Simulation summary

1. Ba2Nb3O9Sr (Cmmm, orthorhombic): SevenNet-l3i5 (machine-learned potential) (remark: without LO-TO splitting) highest Γ-point phonon frequency 545 cm^-1
2. SeZr3 (Cmcm, orthorhombic): MACE-MPA-0 (machine-learned potential) mean atomic volume 20.7 A^3/atom
3. CaMgPt4 (F-43m, cubic): DFT-PBEsol electronic DOS in a window of about ±0.2 eV centered on the Fermi energy 0.817 states/eV per atom
4. CoIr2Ti4 (R-3m, rhombohedral): TM magnetization M 0.13 μB per atom
5. CoP2SrV (I-4m2, tetragonal): DFT (LDA) electronic DOS in a window of about ±0.2 eV centered on the Fermi energy 0.904 states/eV per atom, spin polarization near the Fermi level 15.28 %, highest spin magnetic moment among all atomic sites 0.252 μB, MAE per atom (> 0 for easy axis) 0.000 meV/atom, K_u 0.004 MJ/m³, m_L (most magnetic element) 0.001 μB
6. CGaMnV (P6_3mc, hexagonal): MACE-MPA-0 (machine-learned potential) C44 108.8 GPa, polycrystalline Poisson's ratio ν (Hill average) 0.261, aggregate compressional wave velocity V_P 6.608 km s⁻¹, polycrystalline shear wave velocity 3.760 km s⁻¹, elastic-constant Debye temperature T_D 553.0 K
7. AgMnS4Ti (Imma, orthorhombic), (001)-plane biaxial strain: +1.5%: PBEsol+DMFT calculated energy gap 0.00 eV
8. C2H6Mg (P21/c): DFT (r2SCAN) electron effective mass 0.44 m0
9. C10H10F4N2Pt (C2/m, monoclinic): HSE06+D3(BJ) calculated energy gap 1.67 eV
10. Ni4W (I4/m, tetragonal), uniaxial strain ∥ [110]: -1.2%: DFT (r2SCAN) mean atomic volume 11.3 A^3/atom; vs observed: unstrained Ni4W (I4/m): volume = 11.67 Å³/atom (diffraction)
11. EuMgSb (I4/mmm, tetragonal): MACE-MPA-0 (machine-learned potential) VRH shear modulus G 23.07 GPa, E_Hill 58.45 GPa, C11 72.12 GPa, C12 41.37 GPa, C13 16.21 GPa, C33 85.05 GPa
12. Ag2SbSe4Sn (P2/m, monoclinic), (001)-plane biaxial strain: -3.6%: r2SCAN+D3(BJ) electronic DOS in a window of about ±0.2 eV centered on the Fermi energy 0.191 states/eV per atom
13. Cd2PbS3 (P-3m1, trigonal): DFT (r2SCAN) ρ 6.565 g cm⁻³, ⟨d_NN⟩ 2.779 Å, cell parameter a 3.972 Å, length of lattice vector c 9.776 Å, average distance from the Cd site to its 6 nearest neighbors 2.751 Å
14. zinc metatitanate (ZnTiO3) (Pnma, orthorhombic), in the CdTiO3 lattice: hybrid DFT (HSE06) calculated energy gap 3.80 eV; vs observed: unstrained ZnTiO3 (R-3): band gap = 3.06 eV
15. ScSH (P-6m2): TM mean atomic volume 12.3 A^3/atom
16. AgAlCu2 (P4/mmm, tetragonal): hybrid DFT (HSE06) electronic DOS in a window of about ±0.2 eV centered on the Fermi energy 0.226 states/eV per atom, avg. Fermi velocity v_F 13.51 10⁵ m/s
17. FePPdPt4 (P4/mmm, tetragonal): SevenNet-0 (machine-learned potential) mean atomic volume 15.1 A^3/atom
18. infinite-layer GdNiO2: HISS bulk elastic modulus 173 GPa
19. MoCu12 (Im-3): DFT-PBEsol formation energy 0.27 eV per atom
20. carbon dioxide phase III, pressurized to 0.5 GPa: r2SCAN+D3(BJ) calculated minimum direct band gap 7.916 eV
21. AgGaMn2Se4 (I-42m, tetragonal): DFT-PBEsol (remark: not the ground state) highest spin magnetic moment among all atomic sites 4.244 μB
22. H6NaRuSc (F-43m, cubic), in the NaLaRuH6 lattice: DFT (r2SCAN) (remark: doubtful) hole eff. mass (directional harmonic avg.) 8.783 m0
23. AgAlNiTi (F-43m, cubic): DFT-PBEsol formation energy -0.22 eV per atom
24. Mg5Lu (P4/mmm): DFT-PBEsol mean atomic volume 23.1 A^3/atom
25. MoN4RuTi2 (P-6m2, hexagonal): DFT-PBEsol mean atomic volume 9.6 A^3/atom
26. wurtzite mercury sulfide: HSE03 calculated energy gap 0.28 eV; vs observed: HgS (P3221): band gap = 2.0 eV
27. O6SY2 (I-42m, tetragonal): rMS-RPBEl mean atomic volume 13.0 A^3/atom
28. Ba2Cu2MnO2Se2 (I4/mmm, tetragonal): SevenNet-l3i5 (machine-learned potential) mean atomic volume 19.1 A^3/atom
29. F6LiTiTl (P312, trigonal), (0001)-plane biaxial strain: -1.5%: DFT (r2SCAN) calculated minimum direct band gap 3.816 eV
30. CuIn2LiS2Se2 (C2, monoclinic): DFT-PBEsol mean atomic volume 23.2 A^3/atom
31. C3NbTaW2 (R3m, rhombohedral): DFT (r2SCAN) mean atomic volume 11.8 A^3/atom
32. NaSbSn (P6_3mc, hexagonal): DFT-PBEsol formation energy -0.23 eV per atom